Simulation summary

Calculations on Ni2NbAl in Fm-3m with optB88-vdW yield an a of 5.990 Å. In experiments on Ni2NbAl (Fm-3m), a = 5.974 Å (Cu2MnAl type).
With HSEsol, we obtain for KSi2P3 in C2/c a volume of 22.1 Å3/atom. When KSi2P3 (C2/c) is measured, the volume is 22.44 Å³/atom (296 K, diffraction).
With rVV10, we obtain for sulvanite (VCu₃S₄) a ΔH_f of -0.60 eV/atom.
With HSE06, we obtain for sillenite Bi₁₂GeO₂₀ a theoretical band gap E_g of 3.72 eV. Experimentally, it has a band gap of 3.25 eV (optical).
Calculations on tin selenohypodiphosphate in P2₁/c, no. 14 with r2SCAN0 yield a volume of 27.1 Å3/atom. Measurements on it find a volume of 25.25 Å³/atom (diffraction).
With HSE06, we obtain for the rubidium silver vanadium sulfide Rb₂AgVS₄ in Fddd, no. 70 a theoretical min. direct gap of 2.55 eV.
With B3LYP, we obtain for B32 InLi a shear modulus (isotropic average) of 9.98 GPa, an effective isotropic Young modulus Y of 27.1 GPa, a polycrystalline Poisson's ratio ν of 0.360, a C11 of 34.9 GPa, a C12 of 31.0 GPa and a C13 of 31.0 GPa. Measurements on it find a C11 of 56 GPa and a C12 of 41.69 GPa (single crystal, 293 K, ultrasonic).
Calculations on tetragonal strontium carbide in I4/mmm, no. 139 with r2SCAN-L yield a ΔH_f of -0.15 eV/atom. In the lab, it shows a formation enthalpy of -18 kcal/mol, or -0.26 eV/atom (298 K).
With r2SCAN+rVV10, we obtain for triclinic copper tungstate a bulk modulus of 133 GPa. Experiment gives CuWO4 (P-1) a bulk modulus of 139 GPa.
With r2SCANh, we obtain for sodium tungstate in Fd3̄m, no. 227 (remark: of the electrons alone, at long wavelengths) a refractive index of 1.64 and a birefringence Δn of 0.000. Experimentally, Na2WO4 (Fd-3m) has a refractive index of 1.679 (powder, at 589 nm, grain immersion).
With PBE0, we obtain for CrB-type scandium monosilicide a ΔH_f of -0.86 eV/atom.
With PBEsol, we obtain for the rubidium antimonide RbSb in P2₁2₁2₁, no. 19 a ΔH_f of -0.41 eV/atom. When it is measured, the formation enthalpy is -100 kJ/mol (298.15 K, National Bureau of Standards selected value).
With revPBE, we obtain for BaNaP₃O₉ in P2₁2₁2₁, no. 19 an a of 6.026 Å, a b-axis lattice constant of 11.440 Å and a lattice parameter c of 12.656 Å. Experiment gives it a = 5.785, b = 11.055, c = 12.278 Å (diffraction, on the paper's own axes).
Calculations on tetragonal CsAuI3 perovskite in I4/mmm with r2SCAN+D4 yield an a of 8.287 Å and a lattice parameter c of 12.130 Å. In experiments on it, a = 8.284, c = 12.092 Å (297 K, diffraction).
Calculations on alpha-boron suboxide with PBEsol yield a volume of 7.3 Å3/atom. When it is measured, the volume is 7.37 Å³/atom (diffraction).
Calculations on fluorite uranium dioxide with r2SCAN+D3 (remark: in its own antiferromagnetic order) yield a magnetization M of 0.00 μB/atom.
Calculations on bcc niobium with MS2 yield a magnetization M of 0.00 μB/atom.
With LAK, we obtain for zincblende aluminum antimonide a longitudinal sound speed of 4.92 km s⁻¹, a shear-wave speed of 2.90 km s⁻¹ and a Debye temperature θ_D of 303 K. Experiment gives it a longitudinal speed of sound of 4.91 km/s, a transverse speed of sound of 2.84 km/s and a Debye temperature of 292 K (zincblende, 300 K).
With SCAN, we obtain for Nowotny–Juza lithium zinc nitride an a of 4.856 Å. When LiZnN (F-43m) is measured, a = 4.877 Å (C1_b, ordered).
With LDA, we obtain for manganese aluminate spinel a theoretical min. direct gap of 2.35 eV.
With vdW-DF2, we obtain for the barium aluminum selenide BaAl₄Se₇ in Pc, no. 7 a ΔH_f of -1.24 eV/atom.
Calculations on KLuW2O8 in C2/c with PBE0 yield a volume of 13.0 Å3/atom. When KLuW2O8 (C2/c) is measured, the volume is 12.78 Å³/atom (293 K, diffraction).
With r2SCAN0, we obtain for ZnCs₂Ge₃Te₈ in P2₁2₁2₁, no. 19 a volume of 38.2 Å3/atom. As measured, it has a volume of 35.86 Å³/atom (293 K, diffraction).
Calculations on CsCdAuS2 in Cmme with HSE06 yield a theoretical min. direct gap of 3.53 eV.